TmMn6Ga2Sn4 (P6/mmm) by DFT-r2SCAN -> volume per atom 18.0 Å³/atom
Cr5S8 (C2/m) by DFT-r2SCAN -> E_f -0.97 eV per atom
Sr3Ni3Ga4 (R3m) by DFT-r2SCAN -> G-modulus 32 GPa, elastic modulus 82 GPa
tin disulfide (Fd-3m) by DFT-HSE06 -> computed smallest valence-to-conduction band separation at the same k-point 2.27 eV, crystal density 4.29 g/cm^3, energy relative to the most stable decomposition products 10 meV/atom; vs observed: SnS2 (P-3m1): smallest direct gap = 2.88 eV (optical measurement); SnS2 (α): density = 4.5 g/cm³
C15b Laves phase MgCu4Sn by DFT-r2SCAN -> volume per atom 14.2 Å³/atom
CaBeO2 (P3121) by DFT-r2SCAN -> crystal density 3.21 g/cm^3, energy relative to the most stable decomposition products 33 meV/atom, cohesive energy 5.94 eV per atom
BaLaZnRuO6 (P1) by DFT-r2SCAN -> E_f -2.36 eV per atom
KLiZrSe3 (Cmcm) by DFT-HSE06 -> total magnetic moment per atom 0.00 μB per atom